Calculated properties

TaIrSi [#62] by r²SCAN -> D_calc 15.14 g cm⁻³, signed distance to the hull of all other phases (positive above) -172 meV/atom, E_coh per atom 7.46 eV per atom, density of states at the Fermi level 0.17 per eV per atom
Co₃Ga₆Al₁₈F [#174], no spin by r²SCAN -> heat of formation -0.20 eV per atom
Ca₃Fe₄V₆O₂₄ [#2] by r2SCAN+U -> heat of formation -2.41 eV per atom
BaCu2Se2 [Pnma] by r²SCAN -> atomic volume 21.6 Å^3/atom; vs experiment: volume = 21.75 Å³/atom (diffraction)
barium disilicate [#62], neutral O monovacancy, O-rich by r²SCAN -> E_form 5.56 eV
Y₂GaS [#63] by r²SCAN -> D_calc 5.16 g cm⁻³, signed distance to the hull of all other phases (positive above) 4 meV/atom, E_coh per atom 5.05 eV per atom, density of states at the Fermi level 0.39 per eV per atom
AuScO2 [P63/mmc] by HSE06 -> heat of formation -2.32 eV per atom
Mg5ZnO6 [C2/m] by r²SCAN -> heat of formation -2.76 eV per atom